Crystal  Symmetry  Case  Functional  Average volume per atom [Å3/atom]  observed
Ti3TaNb2GeSi2  Cm  -  PET-OMAD-S (machine-learned potential)  15.7  -
In4Al2N3As3  P3m1  -  LDA  18.9  -
COS  R3m  at 2 GPa  rVV10  17.5  -
Sc₂TiZnN  P4/mmm, no. 123  under uniaxial strain of -4.5% in the [001] direction  LDA  14.6  -
Ti₂Pd₃  Cmcm, no. 63  -  r²SCAN  15.4  volume 15.33 Å³/atom (diffraction)
Zr₂TiS₂Se₄  P3m1, no. 156  under biaxial strain of -1% in the (0001) plane  r2SCAN+D3(BJ)-ATM  23.3  -
C₁₈H₁₀F₂N₂Se₄  P1̄, no. 2  -  rVV10  11.4  -
PdGeSe₄  P2/m, no. 10  under biaxial strain of +2% in the (100) plane  r2SCAN+D3(BJ)  22.7  -
TaWMo₂S₈  P3m1, no. 156  -  rVV10  18.9  -
MgMnCu₄Zn₂  P4/mmm, no. 123  under biaxial strain of -1.5% in the (100) plane  r²SCAN  12.9  -
Ag₃BiO₆  Cmmm, no. 65  -  r²SCAN  13.5  -
LaAu₂CuGa₂  P3̄m1, no. 164  -  PET-OMat-S (machine-learned potential)  20.0  -
LiNbIrAl  P-42m  -  r²SCAN  14.8  -
TiNbNiSi3  Amm2  -  BEEF-vdW  14.2  -
PbZn5S4Te2  R3  -  SevenNet-l3i5 (machine-learned potential)  25.4  -
BiAsSe  Pnma, no. 62  -  PET-OMAD-S (machine-learned potential)  25.2  -
KCuBi₂O₂S₂  P4̄m2, no. 115  -  LDA  17.9  -
Al₆BAs₇  R3m, no. 160  under biaxial strain of +0.75% in the (0001) plane  HSE06  21.8  -
CuZnF5  C2/m  -  PBEsol  11.9  -
Hf₅Cd₄Al  P4/mmm, no. 123  -  HSE06  20.6  -
CO2  P42/mnm  at 3 GPa  LDA  10.4  CO2 (Pa-3) at ambient pressure: volume 14.82 Å³/atom (150 K, diffraction)
Co₂Sn₃  P4̄c2, no. 116  under biaxial strain of -2% in the (001) plane  PBEsol  17.1  -
K₂CeCu₂S₄  C2/m, no. 12  -  PET-OMat-S (machine-learned potential)  22.9  -
Sn₂C₇Si  Cm, no. 8  -  r²SCAN  10.3  -
Ta₂Cd  I4/mmm, no. 139  -  MS-B86bl  18.8  -
Sc2Te3  Fddd  +1% biaxial strain in the (100) plane  HSE06  30.5  unstrained Sc2Te3 (Fddd): volume 29.41 Å³/atom (298 K, diffraction)
CoAg3Au3In5  P3m1  -  HSE06  22.1  -
IrIn2BiO8  Cmmm  -  r²SCAN  12.8  -
La  Im-3m  -  PBEsol+D3(BJ)  31.7  La (Fm-3m): volume 37.03 Å³/atom (diffraction)
PdPt2NiGe2  P3m1  at 1.5 GPa  N12  14.4  -
Cd₃HgSe₄  Pmm2, no. 25  -  PET-OMat-S (machine-learned potential)  30.1  -
Zr2TeSe  P21/m  -  PET-OMat-S (machine-learned potential)  22.4  -